Simulation summary

Q: What does PBE+D3 give for cotunnite-type tin(II) chloride (Pnma)?
A: The a-axis length is 7.737 Å, the cell length b is 4.378 Å and the cell length c is 9.247 Å.
When SnCl2 (Pnma) is measured, a = 7.793, b = 4.43, c = 9.207 Å (diffraction, on the paper's own axes).

Task: estimate the revTPSS result for AlB2-type zirconium diboride.
Answer: average volume per atom 10 A^3/atom
As measured, ZrB2 (P6/mmm) has a volume of 10.18 Å³/atom (diffraction).

Task: estimate the BEEF-vdW result for CsCl-type HfCo.
Answer: formation enthalpy -0.4 eV per atom
As measured, HfCo (Pm-3m) has a formation enthalpy of -95 kJ/mol (experimental value quoted from Guo and Kleppa).

Task: estimate the BLYP result for HT-LCO.
Answer: elastic stiffness constant C33 211 GPa, elastic stiffness constant C44 41.6 GPa and elastic stiffness constant C66 120 GPa